## FLuO3Se (P21/m)
r2SCAN meta-GGA results
average volume per atom: 16.0 Å^3/atom

## anatase-type NOTa, -0.75% biaxial strain parallel to (001)
r2SCAN meta-GGA results
average volume per atom: 13.0 Å^3/atom
lab value: unstrained NOTa (P21/c): volume = 10.76 Å³/atom (diffraction)

## CaSeSnTe (Pmm2)
OFR2 results
average volume per atom: 29.3 Å^3/atom

## HfIrMgZn (F-43m)
DFT (PBEsol) results
average volume per atom: 16.3 Å^3/atom